Simulation summary

With HSE06@PBE, we obtain for an ultrathin sheet of Sb2Te3 (antimony tritelluride) a calculated direct gap Eg,dir of 1.139 eV.
Calculations on monoclinic RbAuH2S2 (space group Pm) with HSE06@PBE yield a calculated direct gap Eg,dir of 2.261 eV.
Calculations on rhombohedral Cu2TeI6 (space group R-3) with LDA yield a calculated direct gap Eg,dir of 1.092 eV.
Calculations on monoclinic ordered GeSe0.25Te0.75 (space group Cm) (-1.2% biaxial strain in the (001) plane) with PBEsol yield a calculated direct gap Eg,dir of 0.417 eV.
Calculations on triclinic C12H10Cl2ZnN2O4 (space group P-1) (-3% uniaxial strain along [100]) with DD-PBE0 yield a calculated direct gap Eg,dir of 5.466 eV.
With SCAN0, we obtain for trigonal BeCd2Se2Te (space group P3m1) a calculated direct gap Eg,dir of 2.795 eV.
Calculations on monoclinic C2H8N2 (space group P21/c) (at 2 GPa) with rVV10 yield a calculated direct gap Eg,dir of 4.257 eV.
With HSE06+D3, we obtain for monoclinic C10H6Tl2F4N4 (space group C2/m) a calculated direct gap Eg,dir of 2.995 eV.
With HSE06, we obtain for Sn3Ge4Si3 (space group Imm2) a calculated direct gap Eg,dir of 0.675 eV.
Calculations on C4H9NO2Se (space group P-1) (+1% uniaxial strain along [010]) with r2SCAN+D3(BJ) yield a calculated direct gap Eg,dir of 4.379 eV.
Calculations on orthorhombic AgC4N3 (silver(I) tricyanomethanide) (space group Ima2) (+0.8% biaxial strain in the (010) plane) with HSE06+D3(BJ) yield a calculated direct gap Eg,dir of 4.788 eV.
With N12-SX, we obtain for orthorhombic ZnSiO3 (zinc metasilicate) (space group Pnma) a calculated direct gap Eg,dir of 6.074 eV and a median optical transition energy E_med of 14.44 eV.
With HSE03, we obtain for orthorhombic Y3In2N5 (space group Immm) a calculated direct gap Eg,dir of 1.624 eV.
With LDA, we obtain for monoclinic Ge2H7NS (space group Cc) a calculated direct gap Eg,dir of 2.739 eV.
With DD-RSH-CAM, we obtain for orthorhombic Sr2HfS4 (space group Pbam) a calculated direct gap Eg,dir of 2.780 eV.
Calculations on cubic stannic oxide (space group Pa-3) (+1.12% shear strain between [110] and [001]) with GW (G0W0@r2SCAN) yield a calculated direct gap Eg,dir of 2.712 eV. Experiment gives unstrained SnO2 (rutile, P42/mnm) a band gap of 3.59 eV (direct forbidden).
Calculations on cubic YOH (space group F-43m) with HSE06 yield a calculated direct gap Eg,dir of 5.517 eV and a mh* (harmonic average over directions) of 1.556 m_e.
Calculations on tetragonal Cu2SrSnSe4 (space group I-42m) with GW (G0W0@HSE06) yield a calculated direct gap Eg,dir of 1.508 eV.
With r²SCAN, we obtain for Pb4STe3 (space group R-3m) (+1.5% biaxial strain in the (0001) plane) a calculated direct gap Eg,dir of 0.694 eV.
Calculations on orthorhombic CS2 (carbon disulphide) (space group Cmce) (-2.4% biaxial strain in the (001) plane, other dimensions held) with LDA (remark: doubtful: it relaxed to a cell whose proportions differ from the given one's by over 8%) yield a calculated direct gap Eg,dir of 2.201 eV.
With HSE06, we obtain for rhombohedral NaTaO2 (space group R3m) a calculated direct gap Eg,dir of 2.642 eV.
Calculations on tetragonal CuBS2 (space group I-42d) (+1.6% biaxial strain in the (100) plane, other dimensions held) with HSE06 yield a calculated direct gap Eg,dir of 2.885 eV, a total energy per atom referenced to zero strain of 5.469 meV per atom and an average in-plane stress (σxx + σyy)/2 (tensile > 0) of 4.006 GPa. As measured, unstrained CuBS2 (I-42d) has a band gap of 3.61 eV (powder, UV-Vis diffuse reflectance).
With r²SCAN, we obtain for ZnBe2S2Se (space group C222) a calculated direct gap Eg,dir of 3.098 eV.
Calculations on rhombohedral ordered Sr0.5Ca0.5SO4 (space group R-3) (+0.8% uniaxial strain along [0001]) with LAK yield a calculated direct gap Eg,dir of 6.815 eV.
With HSE06@PBE, we obtain for cubic ZnN2O6 (space group Pa-3) (-2.4% uniaxial strain along [110]) a calculated direct gap Eg,dir of 5.534 eV.
Calculations on trigonal SrAg2SeTe (space group P3m1) (+1.5% biaxial strain in the (10-10) plane) with DD-PBE0 yield a calculated direct gap Eg,dir of 1.034 eV.
Calculations on TlInCl6 (space group C2) (-3.6% biaxial strain in the (001) plane) with M05 yield a calculated direct gap Eg,dir of 5.070 eV.
With HSE06+D3, we obtain for H5NCl2 (space group Imm2) a calculated direct gap Eg,dir of 6.832 eV.
With PBEsol, we obtain for orthorhombic KAgO2 (space group Pmmm) a calculated direct gap Eg,dir of 1.118 eV.
With GLLB-SC, we obtain for monoclinic ScCl3 (scandium(III) chloride) (space group P21/c) (at 8 GPa) a calculated direct gap Eg,dir of 4.896 eV.
With HSE06, we obtain for LuScC3N6 (space group R3) a calculated direct gap Eg,dir of 4.596 eV and a median optical transition energy E_med of 8.234 eV.
Calculations on Ge2Te5 (space group C2/m) with HSE06 yield a calculated direct gap Eg,dir of 0.711 eV.